{"formula": "1T-ZrS2", "xc": "r²SCANh", "remark": "without LO-TO splitting", "highest zone-center phonon frequency [cm⁻¹]": 334, "measured": "highest zone-centre phonon = 334 cm⁻¹ (1T trigonal, 300 K, micro-Raman spectroscopy)"}
{"formula": "kagome-staircase V2Ni3O8", "xc": "HSE06+D3", "remark": "D3 may have made this false", "elastic constant C33 [GPa]": 253, "elastic constant C44 [GPa]": 66.4, "elastic constant C66 [GPa]": 72.3}
{"formula": "rock-salt AgF", "sg": "Fm-3m", "xc": "revTPSS", "remark": "the same as its TO mode, since it is a metal in this method", "LO phonon at Γ [cm⁻¹]": 195, "measured": "zone-centre LO phonon = 9.6 THz (NaCl structure)"}
{"formula": "In2SrO4", "sg": "Pnma", "case": "based on the r2SCAN crystal structure", "xc": "G₀W₀@HSE06", "calculated least direct gap [eV]": 4.32, "measured": "band gap = 3.67 eV (orthorhombic, powder, diffuse reflectance)"}
{"formula": "MoAg2O4", "sg": "Fd-3m", "xc": "r²SCAN", "remark": "the highest polar mode's", "TO phonon at Γ [cm⁻¹]": 785}
{"formula": "NdTe2", "sg": "P4/nmm", "xc": "HSE06+D3", "formation energy [eV per atom]": -1.56}
{"formula": "rhombohedral Sb", "sg": "R-3m", "xc": "rev-vdW-DF2", "elastic constant C33 [GPa]": 42.2, "elastic constant C44 [GPa]": 33.7, "elastic constant C66 [GPa]": 35.8, "measured": "C33 = 44.9 GPa (α-As type), C44 = 39.3 GPa (single crystal, 295 K), C66 = 34.2 GPa (single crystal, ultrasonic pulse echo)"}
{"formula": "Ba2GdNbO6", "sg": "I4/m", "xc": "BLYP", "calculated band gap [eV]": 2.97}
{"formula": "GaAs", "xc": "RPBE", "isotropic shear modulus [GPa]": 39.0, "isotropic Young's modulus [GPa]": 94.8, "isotropic Poisson's ratio": 0.214, "elastic constant C11 [GPa]": 92.5, "elastic constant C12 [GPa]": 36.5, "elastic constant C13 [GPa]": 36.5, "measured": "shear modulus = 46.6 GPa, Young's modulus = 117 GPa, Poisson's ratio = 0.24, C11 = 118.8 GPa (single crystal, 298 K, adiabatic), C12 = 53.8 GPa (zincblende, 300 K, recommended value)"}
{"formula": "Ni3Sn-type LaAl3", "sg": "P63/mmc", "xc": "PET-OMat (a learned potential that was trained on PBE), at its own relaxed structure and not DFT's", "volume [Å³ per atom]": 22.3}
{"formula": "Mo3Al2O12", "sg": "P21/c", "xc": "r²SCAN", "cohesive energy [eV per atom]": 5.88}
{"formula": "C15 NbCr2", "sg": "Fd-3m", "xc": "r²SCAN-L", "spin moment of Nb [μB]": 0.00, "spin moment of Cr [μB]": 0.00}
{"formula": "spinel Cr2HgSe4", "xc": "r²SCANh", "net magnetic moment [μB per atom]": 0.86, "measured": "saturation moment per atom = 0.806 μB (spinel)"}
{"formula": "Rh", "xc": "revTPSS", "volume [Å³ per atom]": 13.5, "measured": "volume = 13.75 Å³/atom (diffraction)"}
{"formula": "Th3P4-type La3S4", "xc": "revPBE+D3", "volume [Å³ per atom]": 22.7, "measured": "volume = 23.76 Å³/atom (diffraction)"}
{"formula": "α-Co", "sg": "P63/mmc", "xc": "optB86b-vdW", "longitudinal speed of sound [km/s]": 6.45, "transverse speed of sound [km/s]": 3.51, "Debye temperature [K]": 530, "measured": "longitudinal speed of sound = 5.73 km/s (298 K), transverse speed of sound = 3000 m/s, or 3 km/s, Debye temperature = 445 K (compiled low-temperature limit)"}
{"formula": "KAl3(SO4)2(OH)6", "sg": "R-3m", "xc": "optB86b-vdW", "lattice constant a [Å]": 7.020, "lattice constant c [Å]": 17.118, "measured": "a = 6.982, c = 17.32 Å (alunite)"}
{"formula": "Sn3HgCs2S8", "sg": "P212121", "xc": "revPBE+D3", "lattice constant a [Å]": 7.663, "lattice constant b [Å]": 12.104, "lattice constant c [Å]": 17.965, "measured": "a = 7.667, b = 12.341, c = 17.901 Å (293 K, diffraction, on the paper's own axes)"}
{"formula": "ZnGd2BaO5", "sg": "Pnma", "xc": "r²SCAN+rVV10", "remark": "in its own antiferromagnetic order", "net magnetic moment [μB per atom]": 0.00}
{"formula": "VTl3S4", "sg": "I-43m", "case": "r2SCAN+rVV10 optimized structure", "xc": "G₀W₀@HSE06", "calculated band gap [eV]": 2.98, "measured": "band gap = 1.76 eV (cubic, photoconductivity)"}
{"formula": "B33 NiZr", "xc": "MS2", "formation energy [eV per atom]": -0.44, "measured": "formation enthalpy = -97.1 kJ/mol, or -0.503 eV/atom (powder, calorimetry)"}
{"formula": "Heusler TiRu2Si", "xc": "r²SCAN+rVV10", "calculated band gap [eV]": 0.09, "measured": "band gap = 0.24 eV (polycrystal)"}
{"formula": "alpha-VNaO3", "sg": "C2/c", "xc": "HSE06+D3", "formation energy [eV per atom]": -2.35, "measured": "formation enthalpy = -1191.6 kJ/mol (monoclinic, 298 K)"}
{"formula": "linnaeite (Co3S4)", "xc": "vdW-DF2", "volume [Å³ per atom]": 16.5, "measured": "volume = 14.84 Å³/atom (diffraction)"}
{"formula": "tetragonal MoBaO4", "xc": "revPBE+D3", "remark": "the highest polar mode's", "TO phonon at Γ [cm⁻¹]": 793}
{"formula": "HgTe", "sg": "F-43m", "xc": "revPBE+D3", "isotropic shear modulus [GPa]": 11.2, "isotropic Young's modulus [GPa]": 30.7, "isotropic Poisson's ratio": 0.375, "elastic constant C11 [GPa]": 48.5, "elastic constant C12 [GPa]": 36.9, "elastic constant C13 [GPa]": 36.9, "measured": "shear modulus = 14.7 GPa, Young's modulus = 39.4 GPa (290 K, Hill average from single-crystal stiffnesses), Poisson's ratio = 0.344 (isotropic average of measured elastic constants), C11 = 54.1 GPa (300 K), C12 = 36.76 GPa (single crystal, 290 K, ultrasonic)"}
{"formula": "BiCuOSe", "sg": "P4/nmm", "xc": "BEEF-vdW", "formation energy [eV per atom]": -0.65}
{"formula": "B2 TiRu", "sg": "Pm-3m", "xc": "r²SCAN", "lattice constant a [Å]": 3.066, "measured": "a = 3.06 Å"}
{"formula": "thortveitite-type Mn2P2O7", "xc": "r²SCANh", "spin moment of Mn [μB]": 4.25}
{"formula": "α-CsCl", "sg": "Pm-3m", "xc": "r²SCAN+D3", "electronic permittivity": 2.74, "measured": "electronic permittivity = 2.62 (square of refractive index)"}
{"formula": "Ga3Fe", "sg": "P42/mnm", "xc": "GGA-PBE", "volume [Å³ per atom]": 16.1, "measured": "volume = 16.07 Å³/atom (diffraction)"}
{"formula": "Zn2MoO7Te", "sg": "P21", "xc": "B3LYP", "volume [Å³ per atom]": 15.2, "measured": "volume = 14.14 Å³/atom (293 K, diffraction)"}